Calculated properties

LDA predicts that PbO (plumbous oxide) [P4/nmm, #129] has a calculated band gap of 1.05 eV. Measurements on it find a band gap of 1.9 eV (litharge (α, tetragonal)).

SCAN gives rock-salt YSb [Fm-3m] an isotropic shear modulus of 39.2 GPa, an isotropic Young's modulus of 97.0 GPa, an isotropic Poisson's ratio of 0.236, an elastic constant C11 of 148 GPa, an elastic constant C12 of 17.6 GPa and an elastic constant C13 of 17.6 GPa.

HSE06 with spin-orbit coupling predicts that Sr2ZnSn2OS6 [P-42_1m, #113] (at the r2SCAN geometry) has a calculated band gap of 3.12 eV. As measured, it has a band gap of 3.52 eV.

revPBE gives wurtz-stannite Cu2CdSiS4 a volume of 20.1 Å³/atom. In the lab, Cu2CdSiS4 (Pmn21) shows a volume of 19.24 Å³/atom (diffraction).

LDA predicts that stannite-type copper cobalt tin sulphide has a formation energy of -0.36 eV/atom.

HSE06 predicts that spinel ZnGa2O4 [Fd-3m] has a calculated least direct gap of 4.55 eV.

optB88-vdW predicts that AlSb (aluminium antimonide) has a longitudinal speed of sound of 4.65 km/s, a transverse speed of sound of 2.68 km/s and a Debye temperature of 283 K. In the lab, it shows a longitudinal speed of sound of 4.91 km/s, a transverse speed of sound of 2.84 km/s and a Debye temperature of 292 K (zincblende, 300 K).

r2SCAN+U predicts that magnetite (triiron tetraoxide) has a net magnetic moment of 0.57 μB/atom. In experiments on it, the saturation moment per atom is 0.586 μB (approximate).

r2SCANh gives Cr23C6 [Fm-3m, #225] a volume of 11.8 Å³/atom. In the lab, it shows a volume of 10.41 Å³/atom (diffraction).

r2SCAN0 gives stibnite diantimony trisulfide [Pnma, #62] (remark: of the electrons alone, at long wavelengths) a refractive index of 2.88 and a birefringence of 0.893. As measured, Sb2S3 (Pnma) has a refractive index of 4.49 (stibnite, at 589.3 nm, lower of two directional values) and a size of the birefringence of 0.61 (stibnite, single crystal, at 610 nm, difference of two measured principal indices).

optB86b-vdW gives alpha-manganous sulfide [Fm-3m, #225] (remark: in its own antiferromagnetic order) a net magnetic moment of 0.00 μB/atom.

revPBE gives CeMoO4Cl [Pc, #7] a net magnetic moment of 0.14 μB/atom.

revTPSS gives L21 Pd2HfAl a longitudinal speed of sound of 4.41 km/s, a transverse speed of sound of 1.57 km/s and a Debye temperature of 210 K. Experimentally, Pd2HfAl (Fm-3m) has a Debye temperature of 182 K (polycrystal, calorimetric, T³ term of the low-temperature heat capacity).

rVV10 gives CoPS3 [C2/m] a volume of 18.1 Å³/atom.

SCAN gives crednerite CuMnO2 a spin moment of Mn of 3.22 μB. As measured, it has an ordered moment of 3.03 μB (for Mn, 4 K, neutron powder diffraction).

B3LYP gives LaOBr (lanthanum oxide bromide) [P4/nmm, #129] (remark: it relaxed far from the starting structure) a lattice constant a of 4.110 Å and a lattice constant c of 12.106 Å. Measurements on it find a = 4.159, c = 7.392 Å.